Calculated properties

Calculations on W2CoRuCu3Ni (C2/m) with AM05 yield a theoretical energy gap of 0.00 eV.
Calculations on Ta-site Mo (site 5 of 7) in Ta7WC4 (Pm) (1 of 14 replaced) with TM yield a density of states within about 0.4 eV of the Fermi energy of 0.343 states/eV per atom.
Calculations on GeI2 (R-3m) with DD-r2SCANH yield a theoretical largest eigenvalue gap in the neighborhood of the Fermi level of 2.853 eV and a theoretical energy gap between occupied and unoccupied states of 2.853 eV. As measured, GeI2 (P-3m1) has a band gap of 2.59 eV (optical measurement).
With PBEsol, we obtain for a neutral Zn vacancy (next to 4 Al and 8 Zn) in Zn7Al (C2/m) (aluminum-rich, 32 atoms/cell) (remark: doubtful) an E_form of 0.43 eV.
Calculations on Hf2TaNbO8 (Cmm2) with SevenNet-l3i5 (machine-learned potential) yield an E_f of -2.97 eV/atom.
With HSE06, we obtain for Hf2AlGe4 (P-4m2) an E_f of -0.37 eV/atom.
With PBEsol, we obtain for a (110) film of radium telluride (about 13 Å thick, with cadmium in place of the outermost radium) a WF of 5.52 eV.
Calculations on a neutral As-on-P antisite (site 2 of 7) in In5Al3P7As (R3m) (64-atom cell, from the pure elements) with r2SCAN+D3(BJ)-ATM yield an E_form of 0.18 eV.
Calculations on the (010) surface of Zr2NiSi2 (C2/m) (5.8 Å film) with HSE06 yield a density of states within about 0.2 eV of the Fermi energy of 0.557 states/eV per atom.
Calculations on GaAl2AsSb2(010) surface (Cm) (4.2 Å thick film) with PBEsol yield an electron affinity of 3.79 eV.
With PBEsol, we obtain for K2MnI5 (I4mm) an E_f of -1.06 eV/atom.
With r2SCAN+SOC, we obtain for rhodium diantimonide(001) surface (P21/c) (9.0 Å thick film) (remark: doubtful: it includes the strain energy of another functional's geometry) an E_surf of 0.93 J m⁻².
With HSE06, we obtain for C-site B (site 6 of 6) in Sn2Si5C6Ge (R3m) (16.7% B substitution) a density of states within about 0.4 eV of the Fermi energy of 0.090 states/eV per atom.
With PBEsol, we obtain for V2W (P-3m1) a Debye characteristic temperature from elastic data of 323.4 K.
Calculations on Ga2AlSb3(100) surface (Cmc21) (6.5 Å thick film) with r2SCAN+D3(BJ)-ATM (remark: doubtful: it includes the strain energy of another functional's geometry) yield an E_surf of 0.61 J m⁻².
With HISS, we obtain for Te substituting for Br in WOBr2I2 (C2/m) (1 in 10) a density of states within about 0.4 eV of the Fermi energy of 0.216 states/eV per atom.
Calculations on Ta2Mn3Si (P63/mmc) with HSE06 yield a net spin moment of 0.95 Bohr magnetons per atom.
Calculations on Zr8C3N2 (C2/m) with PBEsol yield an E_f of -1.12 eV/atom.
Calculations on ScNiSn(110) surface (F-43m) (8.6 Å thick film) with r²SCAN yield a density of states within about 0.2 eV of the Fermi energy of 0.642 states/eV per atom.
Calculations on Ta-site Nb in TaSnPtS6 (P1) (1 of 4 replaced) with PBEsol+DMFT yield a largest screened d-shell local moment in the paramagnetic phase of 0.192 μB and a maximum instantaneous local moment of a d shell of 1.639 μB.
Calculations on the (11-20) surface of Mg3Ni2In2 (R-3m) (11.2 Å film) with r²SCAN yield a density of states within about 0.2 eV of the Fermi energy of 0.426 states/eV per atom.
Calculations on SbSe11Cl6 (P1) (middle one of the dopant pairs) with rVV10 yield a minimum Sb–Sb separation of 3.829 Å.
Calculations on Na2Li2RuO4 (C2/m) with TASK (remark: not the ground state) yield a maximum local spin moment of 1.540 μB.
With WC, we obtain for SrCu2Se2(11-20) surface (P-3m1) (8.2 Å thick film) (remark: doubtful: it includes the strain energy of another functional's geometry) an E_surf of 0.43 J m⁻².
Calculations on Ge2Mg2Se2STe (Cm) with HSE06 yield a density of 4.682 g/cm^3, a mean nearest-neighbour distance of 2.594 Å, a unit-cell parameter a of 13.41 Å, a unit-cell edge length b of 3.943 Å, a unit-cell edge length c of 6.924 Å and a lattice angle β of the conventional cell of 97.76 deg.
With WC, we obtain for Co-site Pd in CsCl-type cobalt monosilicide (1 of 16 replaced) (remark: doubtful) a total spin magnetic moment of the cell of 6.813 μB.
Calculations on Cu-site Ga in stannite Cu2CdSiTe4 (I-42m) (1 of 8 replaced) with r2SCAN+D3(BJ) (remark: doubtful) yield a total spin magnetic moment of the cell of 0.370 μB and a maximum local spin moment of 0.077 μB.
With r²SCAN, we obtain for Al3GaN2PSb (Amm2) a theoretical energy gap of 0.00 eV.
Calculations on CsRb2Cr3Se6 (Cm) with PBEsol (remark: doubtful) yield a directionally averaged hole effective mass (harmonic mean) of 1.711 mₑ.
Calculations on V3Fe2 (P4/mmm) with PBEsol yield a lowest optical phonon frequency at Γ (imaginary shown as negative) of 70.79 cm-1.
With PBEsol, we obtain for ZnInAsTe(11-20) surface (R3m) (4.3 Å thick film) a theoretical E_g^dir of 1.783 eV.
Calculations on TiW3(0001) surface (R-3m) (3.7 Å thick film) with WC (remark: doubtful) yield a density of states within about 0.2 eV of the Fermi energy of 0.922 states/eV per atom.